Computed values

Calculations on TlSe-type InKS₂ with WC yield a computed smallest direct gap of 2.158 eV. Calculations on Au₃Pd₂Ir (C2/m, #12) (-2.4% (100) biaxial strain, out-of-plane dimension fixed) with BLYP yield a computed band gap of 0.00 eV. Calculations on RuWO₄ (Cmmm, #65) (-2.4% equibiaxial strain in (001)) with r2SCAN meta-GGA yield a density of states within about 0.2 eV of the Fermi level of 0.586 states/eV per atom. Experiment gives ZnMgO2 (alloy, P63mc) a band gap of 4.5 eV (film). Calculations on ZnMgO₂ (P3m1, #156) (-3% strain along [0001], no Poisson relaxation) with HSE06@PBE yield a computed smallest direct gap of 3.712 eV. With PW91, we obtain for GaIn₂NAs₂ (P3m1, #156) a density of states within about 0.2 eV of the Fermi level of 0.108 states/eV per atom. With PBE+U, we obtain for Ba2CuO2Br (R-3m) (on the lattice of Sr2CuO2Br) a computed band gap of 2.95 eV. With WC, we obtain for SnHfO₄ (Cmmm, #65) (under uniaxial strain of +1% in the [100] direction) a computed smallest direct gap of 1.991 eV. Calculations on PbGeTi₂O₆ (P4/mmm, #123) with DFT (PBEsol) (remark: doubtful) yield a mean electron mass of 0.63 electron masses. With EAM (force field), we obtain for ZrAg (R-3m) a shear modulus (Hill average) of 27.91 GPa, a Young's modulus (Hill average) of 77.13 GPa, an energy relative to the P4/nmm structure of 2.38 meV/atom, a Poisson's ratio (Hill average) of 0.382, a longitudinal speed of sound in a polycrystal of 4.242 km/s and a transverse speed of sound in a polycrystal of 1.856 km/s. With PBE+D3(BJ), we obtain for Ga₂SeS (P6₃mc, #186) a density of 4.475 g/cm³, a mean distance to the nearest neighbour of 2.419 Å, a lattice constant a of 3.694 Å, a lattice constant c of 15.73 Å and a mean distance from the Ga site to its 4 nearest neighbours of 2.428 Å. Calculations on BiY₃O₄Se₂ (Amm2, #38) (+1% equibiaxial strain in (010)) with r2SCAN+rVV10 yield an energy relative to the unstrained cell of 1.667 meV/atom and a mean in-plane stress, positive in tension of 1.768 GPa. Calculations on SnGeC6 (P-42m) with DFT (PBE) yield an energy of formation of 1.20 eV per atom. With MACE-MPA-0 (machine-learned potential), we obtain for GeAs₂S₂Te₂ (Imm2, #44) an energy of formation of 0.01 eV per atom. Calculations on YScAlN3 (P3m1) with DFT (PBE) yield a computed band gap of 0.39 eV. With PBE+D3(BJ), we obtain for Mo₂W₂S₇Se (P3m1, #156) (-2% equibiaxial strain in (0001)) a strain normal to the (0001) plane of 0.700 %. With HSE06 hybrid DFT, we obtain for cubic SnCaO₃ a computed smallest direct gap of 4.038 eV. Calculations on Cu₂TiZr (Amm2, #38) (-1.6% equibiaxial strain in (100)) with DFT (PBEsol) yield a lattice constant a of 4.102 Å, a lattice constant b of 2.974 Å, a lattice constant c of 10.05 Å, a density of 7.214 g/cm³, a mean distance to the nearest neighbour of 2.582 Å and a shortest distance from Zr to its first shell of neighbours of 2.683 Å. Calculations on GeSiAs₂Cl₂ (C2, #5) (+0.75% equibiaxial strain in (001)) with PBE+D3(BJ) yield a volume of 29.5 Å³ per atom. With DFT (PBEsol), we obtain for InFeMo (I4mm, #107) an energy of formation of 0.15 eV per atom. Calculations on Cd₄Sb₂O (I4/mmm, #139) with RPBE yield a volume of 23.8 Å³ per atom. Calculations on Pb₂RbPBr₂ (P6̄m2, #187) (-1% equibiaxial strain in (0001)) with PET-MAD-S 1.6 (machine-learned potential) (remark: without LO-TO splitting) yield a top optical phonon of 227 cm⁻¹. With HSE06@PBE, we obtain for YNa₂Se₂F (Cmmm, #65) a computed smallest direct gap of 2.457 eV. Calculations on InAlCdTe₄ (I4̄, #82) (at 2 GPa) with DFT (PBEsol) yield a lattice constant a of 6.014 Å, a lattice constant c of 12.01 Å, a density of 5.846 g/cm³, a mean distance to the nearest neighbour of 2.663 Å, a shortest distance from Cd to its first shell of neighbours of 2.790 Å and a longest distance from Cd to its first shell of neighbours of 2.790 Å. Calculations on Sn₂Hf₂S₇Se (Cm, #8) (-2% equibiaxial strain in (001)) with SevenNet-0 (machine-learned potential) yield a volume of 23.5 Å³ per atom. Calculations on Al2TaNbO8 (Cm) (-0.75% biaxial strain in the (001) plane) with DFT (PBE) yield a volume of 11.9 Å³ per atom. With GFN1-xTB (tight binding), we obtain for VMo₃S₇Se (Cm, #8) (+2.25% shear deformation between [001] and [010]) a density of states within about 0.4 eV of the Fermi level of 0.409 states/eV per atom. With TPSS, we obtain for ZnB₄Pb (Pmmm, #47) a density of states within about 0.2 eV of the Fermi level of 0.244 states/eV per atom. With SevenNet-l3i5 (machine-learned potential), we obtain for Pt₂Fe₃ (P4/mmm, #123) a bulk modulus of 76 GPa. Calculations on Ni2CuSn (Fm-3m) with MS2 yield a computed band gap of 0.00 eV. With GFN1-xTB (tight binding), we obtain for HfTi3O8 (C2/m) (-1.5% uniaxial strain along [001]) (remark: doubtful) a mean electron mass of 1.30 electron masses. With DFT (PBE), we obtain for GeSiO4 (Cmmm) (+1.2% uniaxial strain along [100]) an energy relative to the unstrained cell of 1.512 meV/atom and a uniaxial stress, positive in tension of 4.988 GPa. In experiments on FeBiO3 (perovskite), the saturation moment per atom is 0.01 μB (in a saturating field, 5 K, weak ferromagnetism of canted antiferromagnet, epitaxial film, SQUID magnetometry). With DFT (PBE), we obtain for FeBiO₃ (R3c, #161) (constrained to the BiNiO₃ lattice) a net moment of 0.67 μB per atom.